Computed values

| compound | symmetry | case | functional | calculated band gap [eV] | experiment |
|---|---|---|---|---|---|
| WS$_2$ | - | two-dimensional crystal, isotropic in-plane strain of -1% | DFT (PBEsol) | 1.96 | - |
| ordered W$_{0.5}$Mo$_{0.5}$O$_3$ | - | two-dimensional crystal | hybrid DFT (HSE06) | 1.12 | - |
| Sn$_3$Ge$_2$C | P3m1, #156 | (0001) in-plane biaxial strain of -2.4% | optB88-vdW | 0.00 | - |
| CuCdPI | Pmm2 | at 1 GPa | TPSS | 0.00 | - |
| ordered In$_{0.2}$Ga$_{0.4}$Al$_{0.4}$N | Cm, #8 | uniaxial strain ε = +0.8% along [001] | DFT (LDA) | 1.61 | - |
| c-HfO$_2$ | - | - | GW (G₀W₀@PBE) | 5.40 | HfO2 (monoclinic, P21/c): band gap 5.54 eV (single crystal, optical measurement quoted from earlier work) |
| ordered InP$_{0.25}$As$_{0.25}$Sb$_{0.5}$ | R3m, #160 | (0001) in-plane biaxial strain of -1% | DFT (r2SCAN) | 0.00 | - |
| RePtW$_2$S$_8$ | P3m1, #156 | - | r2SCAN+D3(BJ) | 0.00 | - |
| PbFCl-type ZrOS | - | (110) in-plane biaxial strain of -3.6% | hybrid DFT (HSE06) | 1.60 | - |
| Pt$_2$MoSi$_3$ | Pmc2$_1$, #26 | - | r2SCAN+rVV10 | 0.00 | - |
| MgCdGe2O6 | R3 | - | hybrid DFT (HSE06) | 3.98 | - |
| cubic AlLaO$_3$ | - | uniaxial strain ε = +1% along [110] | PBE+D4 | 3.17 | unstrained AlLaO3 (perovskite): band gap 5.6 eV (d-state bandgap) |
| WZrHfN$_3$ | P3m1, #156 | - | RPBE | 0.00 | - |
| KLiTa2O6 | R32 | at 4.5 GPa | HSE06@PBE | 4.48 | - |
| Sn$_2$FeMn$_5$ | Amm2, #38 | external pressure of 10 GPa | DFT (PBEsol) | 0.00 | - |
| C15 ZrV2 | Fd-3m | on the lattice of ZrMo2 | PBE+rVV10L | 0.00 | unstrained ZrV2 (Fd-3m): band gap 0 eV (a metal, no gap) |
| PdPtFe$_2$ | P4/mmm, #123 | -3% biaxial (100) strain at constant perpendicular cell length | DFT (PBEsol) | 0.00 | - |
| ZnCuO$_2$ | P3m1, #156 | - | revPBE | 0.00 | - |
| VOF$_3$ | P2$_1$/c, #14 | (010) in-plane biaxial strain of +0.75% | PBE+D3(BJ) | 3.28 | - |
| ordered WGe$_{0.5}$Si$_{1.5}$ | Pm, #6 | uniaxial strain ε = +3% along [001] | RPBE | 0.00 | - |
| PdCo$_3$GeSi$_3$ | R3, #146 | - | DFT (LDA) | 0.00 | - |
| CeSrO$_3$ | P3m1, #156 | (0001) in-plane biaxial strain of -4.5% | hybrid DFT (HSE06) | 3.60 | - |
| NbTa$_2$TiC$_4$ | Cmmm, #65 | under +2.25% shear between [100] and [001] | DFT (r2SCAN) | 0.00 | - |
| FeAgF$_4$ | Cmmm, #65 | -1.5% [100] uniaxial strain, lateral dimensions fixed | DFT (PBEsol) | 0.32 | - |